Task: estimate the DFT-HSE06 result for CuZnGeO4 in Imma, orthorhombic.
Answer: volume 10 Å³/atom

Q: What does G0W0 with spin-orbit coupling give for rutile GeO2?
A: The calculated band gap is 4.5 eV.
In the lab, it shows a band gap of 4.6 eV (rutile).

Task: estimate the r2SCANh result for Ti8TaSi15O47N in P1, triclinic.
Answer: density 3.44 g/cm³ and energy above competing phases 45 meV/atom

Q: What does PBE0 give for BaCaLaZnO4F in Fmmm, orthorhombic?
A: The volume is 15 Å³/atom.

Q: What does LDA against the same mixture relaxed again give for Si17O6N14 in P21, monoclinic (compare: mixture)?
A: The energy in LDA above the mixture of its competing phases is 30 meV per atom.

Q: What does DFT-r2SCAN give for the (121) surface of SnGe4Si5 in I-4 (remark: may be polar)?
A: The surface energy is 1.3 J/m2.

Q: What does DFT-r2SCAN give for MgZn2BeS4 in Pc?
A: The density is 3.21 g/cm³, the energy above competing phases is 32 meV/atom and the cohesive energy is 3.72 eV/atom.

Q: What does DFT-r2SCAN give for PdBi3 in P2/c?
A: The bulk modulus is 66 GPa.

Q: What does DFT-HSE06 give for BAs3O6 in P-1, triclinic?
A: The calculated least direct gap is 5.46 eV and the density is 2.88 g/cm³.

Task: estimate the DFT-r2SCAN result for Sr2CrWO6 (100) in I4/m, tetragonal.
Answer: surface energy 1.2 J/m2

Q: What does r2SCAN+D3 give for Zr13Te18 in P-31m, trigonal?
A: The volume is 27 Å³/atom.

Task: estimate the r2SCAN+rVV10 result for Ta4MoS10 in Cm, monoclinic.
Answer: volume 19 Å³/atom

Task: estimate the DFT-r2SCAN result for Nb12InSnSi4C6 in P-6, hexagonal.
Answer: density 7.28 g/cm³, energy above competing phases 96 meV/atom, cohesive energy 6.69 eV/atom and states at Fermi level 0.40 per eV per atom

Q: What does r2SCAN+rVV10 give for Ga2GeSe2Br2 in R-3m, rhombohedral?
A: The shear modulus is 15 GPa and the Young's modulus is 37 GPa.

Q: What does DFT-r2SCAN give for MnAuS2 in P-6m2, hexagonal (remark: the magnetic order is undecided)?
A: The largest atomic moment is 3.70 μB, the magnetisation is 0.00 T and the size of the spin polarisation at Fermi level is 0.00 %.

Task: estimate the r2SCAN+U result for a neutral O vacancy in Sn8W8O33 in P1, triclinic.
Answer: change of the net moment by a vacancy 2 μB

Task: estimate the r2SCAN+rVV10 result for CuAu2TaTe4 in Pma2, orthorhombic.
Answer: shear modulus 20 GPa and Young's modulus 50 GPa

Task: estimate the DFT-r2SCAN result for MgAg6Al2 in Immm, orthorhombic.
Answer: formation energy -0.1 eV/atom

Task: estimate the DFT-r2SCAN result for BaPbSe2 (010) in P21/c, monoclinic.
Answer: surface energy 0.2 J/m2

Q: What does DFT-r2SCAN give for HfPt in P63/mmc, hexagonal?
A: The formation energy is -1.0 eV/atom.
Measurements on HfPt (Cmcm) find a formation enthalpy of -226 kJ/mol (experimental value quoted from Gachon et al.).

Q: What does DFT-r2SCAN give for CoAl5 in I4/mcm, tetragonal?
A: The shear modulus is 57 GPa and the Young's modulus is 145 GPa.

Q: What does DFT-r2SCAN give for Cu2BeGeS4 in I-42m, tetragonal?
A: The calculated band gap is 0.7 eV.

Task: estimate the DFT-r2SCAN result for CaPdZnSi2 in I-4m2, tetragonal.
Answer: formation energy -0.6 eV/atom

Q: What does r2SCAN+D4 give for Ge2Te3 in R-3m, rhombohedral?
A: The volume is 28 Å³/atom.

Q: What does DFT-HSE06 give for CaB2C4 in Amm2, orthorhombic?
A: The net magnetic moment is 0.0 μB/atom.

Task: estimate the DFT-r2SCAN result for Y19Ir4In17 in P4/m.
Answer: bulk modulus 68 GPa

Task: estimate the r2SCAN+rVV10 result for zinc-blende MnSe in F-43m.
Answer: shear modulus 14 GPa and Young's modulus 39 GPa

Q: What does r2SCAN+rVV10 give for Bi2MgTe4 (012) in Cmc21, orthorhombic (remark: perhaps lowered by a distortion)?
A: The surface energy is 0.4 J/m2.

Q: What does DFT-r2SCAN give for Co2GaBi in P4/nmm, tetragonal (without spin polarization)?
A: The density is 9.48 g/cm³, the cohesive energy is 3.45 eV/atom and the states at Fermi level is 0.55 per eV per atom.

Task: estimate the DFT-r2SCAN result for SrLaSc2O5F in Cmc21, orthorhombic.
Answer: volume 13 Å³/atom

Q: What does DFT-r2SCAN give for Zr3Cu3GeSi2 in Fmmm, orthorhombic?
A: The mean energy of a set of vacancies is 2.39 eV.

Q: What does DFT-r2SCAN give for Cu at infinite dilution in Zr5N2 in C2/c, monoclinic?
A: The heat of solution of Cu is 1.26 eV, the heat of solution of Cu at saturation is 1.86 eV, the change of volume by one atom of Cu is 13.7 Å³ and the excess of the heat at saturation over that from the element is 0.60 eV.